DFT results

1. Ga3Fe5 (Cmmm, #65), Ru atom occupying a Fe lattice site (Ru_{Fe}) (site 1 of 3), x_Ru = 20%: r2SCAN DOS within ~0.4 eV of E_F 0.554 states/eV per atom, spin polarisation of the electronic states near the Fermi level -33.72 %, cell spin magnetic moment 11.25 μ_B, max. atomic spin moment m_s 2.867 μ_B
2. ScGeTaO6(100) slab (P4_2nm, #102), d_slab = 9.3 Å: HSEsol ionisation energy 8.93 eV
3. tantalum diselenide, Sb atom occupying a Ta lattice site (Sb_{Ta}) in a sheet, 1 of 12 replaced: HSE06 calculated highest occupied to lowest unoccupied eigenvalue gap 0.000 eV
4. Ga2CuInO4 (P-1, #2), N atom occupying an O lattice site (N_{O}) (site 2 of 4), 1 of 16 replaced: HSE06 DOS within ~0.4 eV of E_F 0.083 states/eV per atom
5. Zn2SrK2Se2S2 (Cm, #8): SevenNet-0+D3(BJ) (machine-learned potential) bulk modulus B_0 27 GPa
6. BiSc5Se4 (Immm, #71), neutral Sc vacancy (V_{Sc}) (site 3 of 3), supercell size: 30 atoms, reference: pure elements: LDA (remark: doubtful: it includes the strain energy of another functional's geometry) formation energy E_f 1.11 eV
7. 211 MAX phase AlNb2C: OFR2 DOS within ~0.4 eV of E_F 0.374 states/eV per atom
8. Hf2TiTe6 (P-3m1): HSE06+D3(BJ) DOS within ~0.4 eV of E_F 0.232 states/eV per atom
9. Zn3CuHf4 (P4/mmm, #123): PBEsol volume 17.1 A^3/atom
10. VTa2C2Si (I4mm, #107), neutral Si-on-Ta antisite defect (Si_{Ta}) (5-fold site), supercell size: 30 atoms, reference: pure elements: HSE06 (remark: doubtful: it includes the strain energy of another functional's geometry) formation energy E_f 3.95 eV
11. Au4Ti (C2/m, #12), Co atom occupying an Au lattice site (Co_{Au}), 1 of 24 replaced: HSE06 ΔE_sub 0.81 eV
12. Ti2Al3Pt3 (Pmmn): BEEF-vdW calculated electronic band gap 0.00 eV
13. Y3AuZn2Ga3 (P-62m): BEEF-vdW DOS within ~0.4 eV of E_F 0.495 states/eV per atom
14. Bi8Te3 (C2/m, #12), In atom occupying a Bi lattice site (In_{Bi}) (site 4 of 4), 1 of 24 replaced: HSE06 (remark: doubtful: it includes the strain energy of another functional's geometry) ΔE_sub 0.51 eV
15. Zn3Hg2CdTe6 (Cm, #8), neutral Zn vacancy (V_{Zn}) (site 1 of 3), supercell size: 36 atoms: r2SCAN calculated largest gap near E_F 0.895 eV, calculated highest occupied to lowest unoccupied eigenvalue gap 0.000 eV
16. ZnCuBa2O4 (P4/mmm, #123): HSE06 DOS within ~0.4 eV of E_F 0.076 states/eV per atom
17. Sc2As (P-62m, #189), neutral As vacancy (V_{As}) (site 1 of 2), supercell size: 27 atoms: PBEsol DOS within ~0.4 eV of E_F 1.235 states/eV per atom
18. HgPt(110) slab (P4/mmm, #123), d_slab = 16.8 Å: r2SCAN mean nearest-neighbour distance 2.840 Å, slab thickness between the outermost nuclei 15.39 Å, minimum nearest-neighbour distance 2.732 Å
19. Zn4Au3PdBa2 (P-4m2, #115), neutral Au vacancy (V_{Au}) (5-fold site), supercell size: 30 atoms, reference: pure elements: HSE06 (remark: doubtful: it includes the strain energy of another functional's geometry) formation energy E_f 1.38 eV
20. Zr8C3N5 (Cm, #8), neutral Zr vacancy (V_{Zr}) (site 3 of 8), supercell size: 48 atoms: HSE06 DOS within ~0.4 eV of E_F 0.180 states/eV per atom
21. Ba4Sn3Ge9 (Cm): MACE-MPA-0 (machine-learned potential) aggregate shear-wave velocity V_S 1.773 km s⁻¹, Debye temperature Θ_D from the average sound velocity 196.4 K
22. monoclinic lanthanum tantalate: PBEsol+SOC calculated largest gap near E_F 3.412 eV, calculated highest occupied to lowest unoccupied eigenvalue gap 3.412 eV
23. InYZnGeN4 (C2, #5): HSE06 median optical transition energy E_med 7.235 eV
24. PdCsC2N2Br (I4/mmm, #139): optPBE-vdW formation energy from the elements -0.37 eV per atom
25. barium zirconate(11-20) slab (R-3c, #167), d_slab = 11.8 Å: HISS calculated lowest direct bandgap 5.902 eV [measured: bulk BaZrO3 (cubic perovskite, Pm-3m): smallest direct gap 4.89 eV (UV-visible transmittance)]
26. Al3Ga2Zr(001) slab (C2/c, #15), d_slab = 7.8 Å: HSE06 work function φ 4.15 eV
27. Al2GaIn2Sb5(100) slab (I-4m2, #119), d_slab = 4.5 Å: HSEsol calculated lowest direct bandgap 1.435 eV
28. GaAu2Zr (Fm-3m, #225): PBEsol lowest zone-center optical phonon frequency (negative if imaginary) 88.38 cm^-1
29. Ga2Nb3C(001) slab (P4_132, #213), d_slab = 3.5 Å: WC work function φ 3.88 eV
30. GaAlIn3PAs4 (C2, #5): GAM (remark: doubtful: it includes the strain energy of another functional's geometry) ΔE_mix vs. Imm2 In3Al2PAs4 and Imm2 In3Ga2PAs4 3.853 meV atom⁻¹
31. SnLa3Sb2 (Immm, #71), neutral interstitial O atom (O_{i}), supercell size: 30 atoms, reference: pure elements: SOGGA (remark: doubtful: it includes the strain energy of another functional's geometry) formation energy E_f -3.39 eV
32. CaBa2B2S6 (C2/m, #12): r²SCAN-L (remark: doubtful: it includes the strain energy of another functional's geometry) formation energy from the elements -1.59 eV per atom